Computed values

crystal  space group  system  measured  functional  remark  result
BN  Fmm2  -3.6% biaxial strain in the (010) plane  unstrained BN (F-43m): volume = 5.91 Å³/atom (diffraction)  GFN1-xTB (tight binding)  -  volume 8.7 Å3/atom
ordered Cd₀.₂₅Zn₀.₇₅S₀.₆₂₅Se₀.₃₇₅  P3m1  -  -  LDA  doubtful: it includes the strain energy of another functional's geometry  formation enthalpy -0.74 eV atom⁻¹
inverse perovskite La₃InN  -  +2.4% equibiaxial strain in (001)  -  GGA-PBEsol  -  near-Fermi-level density of states (DOS, window half-width ≈ 0.2 eV) 0.524 states/eV per atom; elastic strain energy 13.66 meV atom⁻¹; average in-plane normal stress (+ tensile, − compressive) 3.407 GPa
MgZnBr4  Cmmm  -  -  GGA-PBE  -  frequency of the lowest Γ-point optical mode (negative values denote imaginary frequencies) -51.01 1/cm; mean electronic dielectric constant ε∞ 4.065
GaNO₄  P3₁21  -  -  LDA  -  hole effective mass (harmonic mean over directions) 2.519 m₀
MnFeNi₆  P4/mmm  -  -  GGA-PBE  -  magnetic moment 1.24 Bohr magnetons per atom
HfPtS₄  P2/m  -0.8% [001] uniaxial strain  -  MACE-MPA-0+D3(BJ) (machine-learned potential)  -  elastic strain energy 0.333 meV atom⁻¹; stress along the uniaxial loading direction (positive for tension) -0.685 GPa
SrTiGa₄  P6/mmm  -  -  GGA-PBEsol  -  calculated E_gap 0.00 eV
cubic sodium tungsten bronze Na₃W₄O₁₂  Im-3m  -  -  GGA-PBEsol  -  volume 12.1 Å3/atom
L10 NiPt  P4/mmm  (100)-layered antiferromagnetic order  -  GGA-PBE  doubtful: it includes the strain energy of another functional's geometry  ΔE relative to the ferromagnetic (FM) start 48.40 meV per Ni atom
MnFe₃  P4/mmm  -  -  GGA-PBEsol  -  near-Fermi-level density of states (DOS, window half-width ≈ 0.2 eV) 1.039 states/eV per atom; average vF 2.519 10⁵ m/s; spin polarization near the Fermi level 40.06 %; maximum site-projected spin moment 2.260 Bohr magnetons
Ba₂LaCu₃O₇  Pmmm  -3% strain along [001], no Poisson relaxation  -  GGA-PBE  -  elastic strain energy 6.871 meV atom⁻¹; stress along the uniaxial loading direction (positive for tension) -5.127 GPa